DFT results

We ran r²SCAN on HfZr2Pt3Zn3 in Amm2 and found that its mean atomic volume is 17 Å3/atom. When YLaSi2 in Amm2 is calculated with BLYP, the mean atomic volume is 25 Å3/atom. We ran r²SCAN on CsKMg₄P₄Rb₂ in I4mm, tetragonal and found that its mean atomic volume is 27 Å3/atom. When CGe₃ in C2/m, monoclinic is calculated with GFN1-xTB (tight binding), the mean atomic volume is 18 Å3/atom. We ran r²SCAN on cinnabar-type HgTe and found that its mean atomic volume is 33 Å3/atom. Experiment gives HgTe (F-43m) a volume of 33.85 Å³/atom (diffraction). We ran r2SCAN+SOC on AlGaIn₂P₄ in I-4, tetragonal and found that its mean atomic volume is 23 Å3/atom. When IrRuSc₂ in Cmmm, orthorhombic is calculated with HSE, the mean atomic volume is 16 Å3/atom. We ran rev-vdW-DF2 on IrGaO4 in I41md and found that its mean atomic volume is 11 Å3/atom. When SnTi₂ in P6₃/mmc, hexagonal (pressure: 8 GPa) is calculated with vdW-DF3-opt2, the mean atomic volume is 17 Å3/atom. Measurements on SnTi2 (P63/mmc) at ambient pressure find a volume of 17.81 Å³/atom (diffraction). When Au₄Pt in I4/m, tetragonal is calculated with EAM (force field), the mean atomic volume is 17 Å3/atom. When Cu₂GeSTe₂ in Imm2, orthorhombic (+3% uniaxial strain parallel to [001]) is calculated with WC, the mean atomic volume is 24 Å3/atom. When Ag₃AuLa₂ in Pmm2, orthorhombic (pressure: 2 GPa) is calculated with GGA-PBEsol, the mean atomic volume is 23 Å3/atom.